Computed values

[PET-MAD-S 1.6 (machine-learned potential)] Bi₃AgS₅ in C2/m, under biaxial strain of +3% in the (100) plane: E_strained − E_unstrained = 7.799 meV atom⁻¹, avg. in-plane stress (+ = tension) = 1.600 GPa
[vdW-DF3-opt1] A15 V3Ge in Pm-3n, +0.5% uniaxial strain along [110]: mean atomic volume = 13.1 Å3/atom [observed: unstrained V3Ge (Pm-3n): volume = 13.69 Å³/atom (diffraction)]
[GGA-PBEsol] GaPdCa in P2₁/c: mean atomic volume = 20.1 Å3/atom
[GGA-PBEsol] SnWCa₄O₈ in P4/mmm: D(E) averaged from about 0.4 eV below to about 0.4 eV above EF = 0.197 states/eV per atom
[LDA] FePt6Pd in P4/mmm: net spin moment = 0.54 μB/atom
[SevenNet-0 (machine-learned potential)] Ag₂Sb₂SeS₅ in Cm, P = 1.5 GPa: mean atomic volume = 24.3 Å3/atom
[GGA-PBEsol] Cu₂MnB₄ in Immm: density ρ = 6.513 g cm⁻³, average nearest-neighbour interatomic distance = 1.918 angstrom, unit-cell parameter a = 2.990 angstrom, b = 3.018 angstrom, c-axis lattice parameter = 12.73 angstrom, mean distance d_avg of the 7 nearest atoms from the Cu site = 2.240 angstrom
[r²SCAN] BeHg3Se2Te2 in Pmm2: 589 nm reflectivity = 32.02 %, 589 nm refractive index = 3.349, 193 nm refractive index = 1.831, extinction coefficient k at 193 nm = 1.919
[rigid-ion Morse (force field)] BST 50/50 in Pmm2 (remark: doubtful): lowest optical phonon frequency at Γ (imaginary shown as negative) = 113.4 cm^-1
[r²SCAN] NiPt₇ in Fm3̄m, -3% uniaxial strain parallel to [111]: D(E) averaged from about 0.2 eV below to about 0.2 eV above EF = 1.413 states/eV per atom, degree of spin polarisation around EF = -30.04 %, largest on-site spin moment = 1.106 Bohr magnetons
[MACE-MPA-0 (machine-learned potential)] Ga₄N₂AsSb in P3m1: GH = 18.45 GPa, Hill-averaged Young's modulus = 49.21 GPa, C11 = 83.09 GPa, C12 = 32.51 GPa, C13 = 28.40 GPa, C33 = 99.71 GPa
[GGA-PBEsol] Pd₂CoFe₃ in C2/m: speed of sound (longitudinal, polycrystalline) = 5.489 km s⁻¹, vt (polycrystal) = 2.696 km s⁻¹, θD from the mean sound velocity = 389.0 K
[HSE] Pb₂Ge₃C in P3m1, constrained to the Sn₂Ge₃C lattice: D(E) averaged from about 0.2 eV below to about 0.2 eV above EF = 0.107 states/eV per atom
[HSEsol] Fe₆GeO₈ in Fm3̄m, P = 6 GPa: theoretical band-gap energy = 2.48 eV
[MACE-MPA-0 (machine-learned potential)] Mg2ZnCdO4 in C2/m: mean atomic volume = 10.8 Å3/atom
[r²SCAN] Mg2RhAl3 in R-3m, at 15 GPa: unit-cell parameter a = 5.047 angstrom, c-axis lattice parameter = 12.07 angstrom, density ρ = 4.349 g cm⁻³, average nearest-neighbour interatomic distance = 2.616 angstrom, shortest Al nearest-neighbour distance = 2.484 angstrom, longest Al–neighbour distance in the first coordination sphere = 2.957 angstrom
[HSEsol] ZnTlI₃ in C2/m: theoretical band-gap energy = 3.59 eV
[r²SCAN] Zn₂Ni₄Lu₂La in C2/m: mean atomic volume = 17.5 Å3/atom
[LDA] CB₄Cl₆O in R3m (remark: doubtful): me* = 1.90 mₑ
[PBEsol+SOC] CsRbOsCl4Br2 in I-4m2: D(E) averaged from about 0.2 eV below to about 0.2 eV above EF = 0.351 states/eV per atom, largest on-site spin moment = 1.014 Bohr magnetons, largest single-atom μ_orb (magnitude) = 0.298 Bohr magnetons
[MACE-MPA-0 (machine-learned potential)] Al₂Ni₂PdCu in Amm2 (remark: without LO-TO splitting): highest optical phonon frequency at Γ = 313 cm^-1
[HSE] Cr₂Ti₂HfN₅ in R3m, ordered, space group R3m, 20% unlike pairs: largest on-site spin moment = 2.504 Bohr magnetons
[PBEsol+DMFT] AgCr₆Se₈ in R3̄: maximum long-time d-shell magnetic moment in the paramagnetic phase = 0.386 Bohr magnetons, maximum instantaneous local moment of a d shell = 1.983 Bohr magnetons, quasiparticle mass enhancement factor m*/mb = 1.382
[HSE] Y2Pt3PdGa2 in P3m1: mean atomic volume = 18.7 Å3/atom